crystal & space group & system & method & remark & result & expt. \\
\hline
Rh2O3(II)-type Fe2O3 & Pbcn, No. 60 & ε_biax = -1.5% in the (100) plane & DFT-r2SCAN & - & highest spin magnetic moment among all atomic sites 4.177 Bohr magnetons; energy relative to the unstrained structure 4.508 meV per atom; mean in-plane normal stress in the tension-positive convention -4.625 GPa & unstrained Fe2O3 (α, R-3c): ordered moment = 4.9 μB (for Fe, 4.2 K) \\
BaMoWO6 & P-31c & - & DFT-HSE06 & - & highest spin magnetic moment among all atomic sites 1.640 Bohr magnetons & - \\
CsK2RhO2 & I4/mmm, No. 139 & ε_biax = +3% in the (001) plane & DFT-PBEsol & - & highest spin magnetic moment among all atomic sites 1.300 Bohr magnetons; energy relative to the unstrained structure 5.791 meV per atom; mean in-plane normal stress in the tension-positive convention 1.352 GPa & - \\
Cs2NiBr5 & P4/mmm, No. 123 & - & r2SCAN+rVV10 & - & highest spin magnetic moment among all atomic sites 0.810 Bohr magnetons & - \\
Sr2UMnO6 & Fm-3m, No. 225 & - & PBEsol+SOC & doubtful & highest spin magnetic moment among all atomic sites 1.976 Bohr magnetons; largest orbital moment magnitude on any atom 0.342 Bohr magnetons & - \\
Rb2MoOCl5 & I4mm & on the lattice of Cs2MoOCl5 & DFT-r2SCAN & - & highest spin magnetic moment among all atomic sites 0.879 Bohr magnetons & - \\
α-NiMoO4 & - & ε_biax = +1.6% in the (100) plane & DFT-r2SCAN & - & highest spin magnetic moment among all atomic sites 1.665 Bohr magnetons; energy relative to the unstrained structure 4.272 meV per atom; mean in-plane normal stress in the tension-positive convention 3.471 GPa & unstrained NiMoO4 (C2/m): ordered moment = 1.62 μB (for Ni, 1.5 K, neutron powder diffraction) \\
ScCuF6 & R-3m, No. 166 & - & PBEsol+SOC & - & highest spin magnetic moment among all atomic sites 1.053 Bohr magnetons; largest orbital moment magnitude on any atom 0.085 Bohr magnetons & - \\